First-principles data

| compound | space group | system | method | result | observed |
|---|---|---|---|---|---|
| rhombohedral Cd1 Pb4 S1 Te4 | R-3m | -1.6% (0001) biaxial strain | MS-PBEl | theoretical lowest direct bandgap 0.795 eV | - |
| hexagonal disodium peroxide (NaO) | P6_3/mmc | - | GLLB-SC | theoretical lowest direct bandgap 4.461 eV | - |
| Sc2ZnGeO6 | R3 | +1.8% shear strain between [11-20] and [1-100] | PBEsol | theoretical lowest direct bandgap 3.461 eV | - |
| tetragonal ordered Cd0.75Zn0.25Te | P-4m2 | - | MS1 | theoretical lowest direct bandgap 0.978 eV | - |
| tetragonal Be2 Mg1 S4 Zn1 | P-42m | +2% (001) biaxial strain | PBEsol | theoretical lowest direct bandgap 3.051 eV | - |
| Ag2SiS3 | Cc | -3% uniaxial strain along [010] | HSE06 | theoretical lowest direct bandgap 2.482 eV; strain energy E_s 3.632 meV/atom; longitudinal stress in uniaxial tension (+) or compression (−) -1.724 GPa | - |
| monoclinic Al1 In1 Se3 | C2/m | at 3 GPa | SCAN | theoretical lowest direct bandgap 1.087 eV | - |
| tetragonal Ag1 Ga1 Hg2 S4 | I-42m | +2% biaxial strain in (001), no Poisson relaxation | HISS+SOC | theoretical lowest direct bandgap 1.622 eV; strain energy E_s 8.174 meV/atom; average in-plane stress (tensile positive) 2.671 GPa | - |
| tetragonal Ce1 O4 Sn1 | P4/mmm | -3% (001) biaxial strain | HISS | theoretical lowest direct bandgap 3.299 eV; strain energy E_s 37.25 meV/atom; average in-plane stress (tensile positive) -17.72 GPa | - |
| monoclinic Ca3 Pb1 Sn2 Te6 | C2/m | - | HSE06 | theoretical lowest direct bandgap 0.748 eV | - |
| monoclinic wolframite scandium orthoniobate | - | - | evGW0@r2SCAN | theoretical lowest direct bandgap 5.618 eV | optical gap = 4.8 eV (from a fit with excitons, not a Tauc plot, at room temperature, by diffuse reflectance, on a powder) |
| LiRbHgTe | F-43m | - | PBEsol | theoretical lowest direct bandgap 1.371 eV | - |
| BeMg2Zn2Te5 | R3m | +1.2% uniaxial strain along [1-100] | DSH | theoretical lowest direct bandgap 3.100 eV | - |
| monoclinic Ge1 S2 Se2 Si1 | C2 | - | r2SCAN0 | theoretical lowest direct bandgap 3.817 eV | - |
| orthorhombic In1 Na3 P2 | Ibam | - | sX-LDA | theoretical lowest direct bandgap 1.015 eV | In1 Na3 P2 (P21/c): band gap = 1.37 eV (powder, UV-Vis reflectance) |
| cubic Ge1 Ir1 Ta1 | F-43m | - | AM05 | theoretical lowest direct bandgap 1.627 eV | - |
| orthorhombic Hg1 Se4 Te1 Zn4 | Imm2 | - | PBE0 | theoretical lowest direct bandgap 1.799 eV | - |
| Ba2LuNbO6 | Fm-3m | - | HSE06 | theoretical lowest direct bandgap 4.595 eV | - |
| LiNbO3-type zinc metagermanate | R3c | -2% uniaxial deformation along [11-20] | HSE06 | theoretical lowest direct bandgap 3.713 eV | - |
| trigonal Mg1 O6 Zn5 | P-3m1 | +0.5% uniaxial deformation along [0001] | r2SCAN | theoretical lowest direct bandgap 1.958 eV | - |
| cubic Al1 Hf1 Li1 Pt1 | F-43m | using the LiHfPtIn cell parameters | evGW@r2SCAN | theoretical lowest direct bandgap 2.353 eV | - |
| alpha-beryllia | - | -0.75% (11-20) biaxial strain | LDA | theoretical lowest direct bandgap 7.831 eV | unstrained BeO (P63mc): band gap = 10.6 eV |
| orthorhombic Be4 O3 S1 | Amm2 | -1% (001) biaxial strain | HSE06 | theoretical lowest direct bandgap 4.127 eV | - |
| trigonal F1 Ir1 S1 | P3m1 | at 6 GPa | LDA | theoretical lowest direct bandgap 1.918 eV | - |
| ScAlN2 | P-4m2 | at 4 GPa | HSE06 | theoretical lowest direct bandgap 4.208 eV | - |
| triclinic As1 P1 Sc2 Se8 | P1 | - | HSE06+D3(BJ) | theoretical lowest direct bandgap 0.955 eV | - |
| LiO | P42/mnm | at 20 GPa | HSE06 | theoretical lowest direct bandgap 5.925 eV | LiO (P63/mmc) at ambient pressure: optical gap = 3.0 eV (powder, 295 K, UV/Vis diffuse reflectance) |
| rhombohedral Lu1 Na1 Po2 | R-3m | - | PBEsol | theoretical lowest direct bandgap 1.298 eV | - |
| trigonal Ge1 Pb2 Se2 Te1 | P3m1 | using the Pb2SnSe2Te cell parameters | GW (G₀W₀@HSE06) | theoretical lowest direct bandgap 1.227 eV | - |
| rhombohedral Li7 O6 Ta1 | R3 | -1.2% uniaxial deformation along [0001] | HSE06 | theoretical lowest direct bandgap 6.346 eV | - |
| In4AsP3 | Cm | on the lattice of In4SbP3 | HSE12s | theoretical lowest direct bandgap 0.841 eV | - |
| monoclinic In2 S4 Te1 | C2/m | -0.75% (001) biaxial strain | rVV10 | theoretical lowest direct bandgap 1.034 eV | - |